Computed values

compound; symmetry; case; theory; remark; result; observed
CsErZnSe3; Cmcm; -; r2SCANh; 4f levels left out; calculated minimum direct band gap 3.25 eV; optical gap 2.56 eV (for the face normal to the 10.9 Å axis, at an unstated temperature, by optical absorption, on a single crystal)
CdI2-type CoI₂; -; -; HSE; -; "lattice parameter a 4.063 Å; lattice parameter c 7.411 Å"; a = 3.96, c = 6.65 Å (CdI2 type)
LiGdF4; I41/a; -; HSE; in its own antiferromagnetic order; net magnetic moment μ 0.0 Bohr magnetons per atom; -
rock salt YSb; #225; -; vdW-DF2; -; "second-order elastic constant C33 124 GPa; second-order elastic constant C44 26.3 GPa; second-order elastic constant C66 26.3 GPa"; -
α-MgH₂; -; based on the r2SCAN crystal structure; r2SCAN with independent particles and HSE06's gap, where absorption reaches 1 per μm; by direct transitions alone, 0.94 eV above the indirect gap; calculated optical (excitonic) gap 5.79 eV; -
tetragonal ScAu₂; #139; -; GGA-PBE; -; E_f -0.8 eV per atom; formation enthalpy -250.2 kJ/mol, or -0.8644 eV/atom (high-temperature direct synthesis calorimetry)
orthorhombic SrIn₂O₄; #62; based on the r2SCAN crystal structure; PBE0; -; calculated bandgap energy 4.2 eV; band gap 3.67 eV (orthorhombic, powder, diffuse reflectance)
orthorhombic DyFeO₃; #62; -; B3LYP; -; "lattice parameter a 5.633 Å; lattice parameter b 7.683 Å; lattice parameter c 5.318 Å"; a = 5.304, b = 5.598, c = 7.624 Å (orthorhombic perovskite, powder, 300 K, Pbnm setting, x-ray diffraction, on the paper's own axes)
hexagonal MgB₂; -; -; PBE+D3; -; "polycrystalline shear modulus G 129 GPa; isotropic Young's modulus 303 GPa; orientation-averaged Poisson's ratio 0.176; second-order elastic constant C11 446 GPa; second-order elastic constant C12 60.4 GPa; second-order elastic constant C13 39.2 GPa"; shear modulus 115.6 GPa (polycrystal, 295 K, resonant ultrasound spectroscopy), Young's modulus 272.5 GPa (ceramic, resonant ultrasound spectroscopy), Poisson's ratio 0.181 (ceramic, resonant ultrasound spectroscopy)
Ni3TeO6; R3; -; r2SCAN0; -; m_spin(Ni) 1.75 μ_B; ordered moment 1.93 μB (for Ni, taken as equal on the three Ni sites, at 1.5 K, by neutron diffraction, on a powder)
CdCl2-type CoCl2; R-3m; on the r2SCAN+U+rVV10 structure; LC-ωPBE; -; calculated bandgap energy 9.5 eV; optical gap 3.35 eV (single crystal, charge-transfer absorption edge)
uraninite (UO₂); -; -; B3LYP; -; "second-order elastic constant C33 376 GPa; second-order elastic constant C44 62.3 GPa; second-order elastic constant C66 62.3 GPa"; C44 64 GPa (fluorite, single crystal)